First-principles data

| crystal | space group | case | theory | remark | volume [Å³ per atom] | observed |
|---|---|---|---|---|---|---|
| Ba4 O1 Se3 | R-3m, #166 | - | PBEsol | - | 31 | - |
| Al1 In5 N6 | R3, #146 | - | PBEsol | - | 15 | - |
| Ge2 La1 Mn1 Pd1 | I-4m2, #119 | - | r2SCAN | - | 20 | - |
| Ca2Sn3O8 | C2/m | +1% uniaxial strain along [010] | PBEsol | - | 14 | - |
| Ag1 C2 Sb1 Ti4 | P-6m2, #187 | - | PET-OMat-S (machine-learned potential) | - | 15 | - |
| trigonal Se | - | - | rVV10 | doubtful: it relaxed to a cell whose proportions differ from the given one's by over 8% | 27 | volume = 27.10 Å³/atom (diffraction) |
| C1 Si5 Y8 | I-4, #82 | -1.2% biaxial strain parallel to (001) | PET-OMat-S (machine-learned potential) | - | 23 | - |
| Cr1 Pd4 | I4/m, #87 | - | HSE06 | not the ground state | 15 | - |
| La2 Pd1 Rh1 | P4/mmm, #123 | - | mBEEF | - | 23 | - |
| Al1 P1 | P4_2/mnm, #136 | -3% uniaxial deformation along [001] | PBEsol | - | 21 | - |
| Cd3 Te4 Zn1 | P-4m2, #115 | - | PBEsol | - | 33 | - |
| Ge1 Ni3 | P6_3/mmc, #194 | +1.2% uniaxial deformation along [1-100] | r2SCAN+rVV10 | - | 11 | - |
| TiAu4 | I4/m | +2.4% biaxial strain in the (110) plane | r2SCAN+D3(BJ)-ATM | - | 17 | - |
| Mn1 O6 Sn1 Sr2 | I4/m, #87 | -2.4% biaxial strain parallel to (001) | r2SCAN | - | 12 | - |
| Ga2 N1 P1 | R3m, #160 | -2% uniaxial deformation along [1-100] | r2SCAN | - | 15 | - |
| Li2InO2F | P-3m1 | - | PET-OMAD-S (machine-learned potential) | - | 10 | - |